{"formula": "Sr", "sg": "Im-3m", "xc": "DFT-PBEsol", "mean atomic volume [Å³/atom]": 50.9, "expt.": "Sr (Fm-3m): volume 56.32 Å³/atom (diffraction)"}